Task: estimate the HISS result for vanadium replacing Mo in Zr2MoCu in No. 225 (1 in every 8 substituted).
Answer: density of states N(E) averaged over approximately EF ± 0.4 eV 0.580 states/eV per atom, spin polarization ratio near the Fermi energy -2.34 % and maximum local spin moment 2.824 μ_B

Task: estimate the r2SCAN+D3(BJ) result for Ba2Au2Sn in Immm.
Answer: average volume per atom 29.8 Å3/atom

Task: estimate the DFT (PBEsol) result for RbCo2Se2 in No. 139.
Answer: average volume per atom 19.8 Å3/atom

Task: estimate the r2SCAN+D3(BJ) result for the point defect V_Se^{×} (site 3 of 4) in ordered Cd0.5Zn0.5S0.5Se0.5 in No. 160 (48-atom simulation cell, with respect to the elemental phases).
Answer: ΔEf 2.22 eV

Q: What does r2SCAN+SOC give for the (110) surface of CuBiSF2 in Cmcm (7.3 Å film)?
A: The conduction band minimum below the vacuum level is 3.60 eV.

Q: What does HSE06 hybrid DFT give for ordered Ga0.375Al0.625P0.625Sb0.375 in No. 25?
A: The calculated largest eigenvalue gap in the neighborhood of the Fermi level is 1.299 eV and the calculated energy separation between the highest filled and lowest empty states is 1.299 eV.

Q: What does DFT (PBEsol) give for CoAg3Cu4 in No. 160?
A: The ΔEf is 0.17 eV atom⁻¹.

Q: What does HSE06 hybrid DFT give for Zr2WVC4 in No. 160 (remark: doubtful: it includes the strain energy of another functional's geometry)?
A: The ΔEf is -0.54 eV atom⁻¹.

Q: What does HSE06 hybrid DFT give for the point defect Co_Pd in PdTeI in No. 131 (1 in every 8 substituted)?
A: The substitution energy E_sub is 0.09 eV.

Task: estimate the PET-MAD-S 1.6 (machine-learned potential) result for the point defect Cl_B in PdNi2B in No. 63 (1 in every 6 substituted).
Answer: substitution energy E_sub 2.60 eV

Experiment gives undoped YTaO4 (C2/c) an optical gap of 5.0 eV (single crystal, absorption edge from Tauc plots of polarized transmittance).
Q: What does DD-r2SCANH give for Re substituting for Ta in M-YTaO4 in C2/c (1 in 4)?
A: The calculated largest eigenvalue gap in the neighborhood of the Fermi level is 3.352 eV, the calculated energy separation between the highest filled and lowest empty states is 3.352 eV, the total magnetization of the cell is 2 μ_B and the maximum local spin moment is 1.035 μ_B.

Task: estimate the HSE06 hybrid DFT result for a neutral Zn vacancy (site 2 of 3) in Ba2Au3Zn4Al in P-4m2 (40-atom cell, from the pure elements) (remark: doubtful: it includes the strain energy of another functional's geometry).
Answer: ΔEf 0.63 eV

Task: estimate the HSE06 hybrid DFT result for the point defect Nb_V in WTiV2O8 in No. 65 (1 in every 4 substituted).
Answer: density of states N(E) averaged over approximately EF ± 0.4 eV 0.021 states/eV per atom, spin polarization ratio near the Fermi energy 45.07 %, total magnetization of the cell 8 μ_B and maximum local spin moment 2.188 μ_B

Task: estimate the optB88-vdW result for the point defect Vac_Rh^{×} in V6RhGa in No. 200 (32-atom simulation cell, with respect to the elemental phases) (remark: doubtful: it includes the strain energy of another functional's geometry).
Answer: ΔEf 4.14 eV

Task: estimate the vdW-DF-cx result for Pt substituting for Pd in Pd in Fm-3m (1 in 27).
Answer: density of states N(E) averaged over approximately EF ± 0.4 eV 1.786 states/eV per atom

Task: estimate the HSE06 hybrid DFT result for Sc5Ag4Al (110) in No. 123 (9.6 Å thick layer).
Answer: calculated bandgap energy 0.00 eV

Task: estimate the r2SCAN+rVV10 result for the point defect Ni_Li (site 1 of 2) in Li2PbF6 in No. 146 (1 in every 8 substituted) (remark: doubtful: the moment doesn't fit the electron count, so bands are partly filled on this k-mesh).
Answer: calculated largest eigenvalue gap in the neighborhood of the Fermi level 1.264 eV and calculated energy separation between the highest filled and lowest empty states 0.000 eV

Q: What does r2SCAN+SOC give for the point defect K_Sr (site 2 of 2) in BaSr2Cu in No. 160 (1 in every 14 substituted)?
A: The density of states N(E) averaged over approximately EF ± 0.4 eV is 0.998 states/eV per atom.

Q: What does DFT (PBEsol) give for Pt2Pd3Zn2 in No. 12?
A: The softest optical mode frequency at q = 0 (negative if unstable) is 83.13 cm-1.

In experiments on Al0.5In0.5N (alloy, wurtzite, P63mc), the optical gap is 2.56 eV (film, sputtered on sapphire, degenerate n-type 10^20-10^21 cm-3, Burstein-Moss shifted).
Task: estimate the DFT (PBEsol) result for InAlN2 in P3m1.
Answer: calculated largest eigenvalue gap in the neighborhood of the Fermi level 0.932 eV and calculated energy separation between the highest filled and lowest empty states 0.932 eV

Q: What does r2SCAN+SOC give for Zr substituting for Ti in TiW7 in P-4m2 (1 in 4) (remark: doubtful: it includes the strain energy of another functional's geometry)?
A: The substitution energy E_sub is 0.80 eV.

Task: estimate the DFT (PBEsol) result for hexagonal VB2 (10-11) (11.7 Å thick layer).
Answer: density of states N(E) averaged over approximately EF ± 0.2 eV 0.354 states/eV per atom

Q: What does HSE06 hybrid DFT give for SnPbSi4CGe5 in R3?
A: The calculated bandgap energy is 0.00 eV.

Q: What does DFT (PBEsol) give for the point defect H_i^{×} in SnO2 in No. 62 (O-rich environment, 48 atoms per supercell)?
A: The ΔEf is -0.67 eV.